Computed values

Fe₂CrCSn [No. 123], under biaxial strain of -2% in the (001) plane by MGGAC → net magnetization 1.18 Bohr magnetons per atom
MgBe7S5Se3 [P3m1] by r2SCAN+rVV10 → absorption edge at α = 10 μm⁻¹ 5.207 eV, optical reflectance for 589 nm light 16.79 %, 589 nm refractive index 2.388, extinction coefficient k at 589 nm 0.000, 193 nm refractive index 3.898, extinction coefficient k at 193 nm 1.323
Al5PSb4 [I-4] by SCAN → m_h* (harmonic average over directions) 0.251 m0
Y2Ag4In3 [P-3m1] by r2SCAN → enthalpy of formation -0.34 eV/atom
Ta₂Sn₂S₇Se [No. 156] by r2SCAN → electronic DOS in a window of about ±0.4 eV centered on the Fermi energy 0.303 states/eV per atom
Ce2CuRuSi2 [P-4m2] by MACE-MPA-0 (machine-learned potential) (remark: without LO-TO splitting) → highest phonon wavenumber at q = 0 (without LO–TO splitting) 268 cm⁻¹
Zr5Cu2In [I4/mmm] by r2SCAN → enthalpy of formation -0.19 eV/atom
Sn2HfF8 [C2/m] by GW (G0W0@HSE06) → theoretical direct band gap 6.970 eV
La₄Cu₄As₃P [No. 44], at 6 GPa by mTASK → theoretical band-gap energy 0.00 eV
HfNi₂Si₂ [No. 139], -1% uniaxial strain parallel to [110] by r2SCAN → electronic DOS in a window of about ±0.2 eV centered on the Fermi energy 0.501 states/eV per atom, elastic strain energy 0.932 meV per atom, uniaxial stress σ (positive in tension) -2.182 GPa
MgPd₅Zn₂ [No. 139] by PBEsol → average volume per atom 14.3 Å3/atom
perovskite SrNbNO₂ by vdW-DF → theoretical band-gap energy 0.28 eV [experiment: band gap 1.8 eV (perovskite, powder, UV-vis diffuse reflectance spectroscopy)]